{"formula": "CdI2-type stannic selenide", "xc": "revPBE+D3(BJ)", "volume [Å³/atom]": 24.7, "experimental value": "volume 25.64 Å³/atom (diffraction)"}